DFT results

Compound; Symmetry; Case; Method; Calculated band gap [eV]; expt.
GaAl6N3P4; R3m; -; HISS; 0.65; -
MnP-type nickel monogermanide; -; -; WC; 0.00; -
LiNb3O8 (lithium triniobate); Cm; -; DD-RSH-CAM; 5.03; LiNb3O8 (P21/c): band gap = 3.76 eV (powder, diffuse reflectance)
MgCd3S2Te2; Cm; -; r2SCAN50; 4.01; -
SnBi2Se2Te2; R3m; biaxially strained by -1.6% in the (0001) plane; DFT-LDA; 0.00; -
Hf-Rh-Zn-Ga compound HfRh4Zn2Ga; P4/mmm; -; HSE06 hybrid DFT; 0.00; -
MoSi2-type Ti2Pd; I4/mmm; -2.25% uniaxial strain along [100], other dimensions held; DFT-LDA; 0.00; -
yttrium indium aluminum nitride YInAl2N4; I-4; -; DFT-LDA; 1.77; -
Mo2Si3C5; R3m; -1% uniaxial strain along [0001]; HISS; 0.00; -
B20 PtAl; P2_13; under biaxial strain of +1.6% in the (111) plane, other dimensions fixed; SCAN; 0.00; unstrained PtAl (cubic chiral B20 (FeSi type), P213): band gap = 0 eV (metallic, no gap)
4Hb-tantalum disulphide; P6_3/mmc; biaxially strained by +0.5% in the (0001) plane; HSEsol; 0.00; -
C11b Cr2Al; I4/mmm; -1% [100] uniaxial strain; HSE12; 0.00; -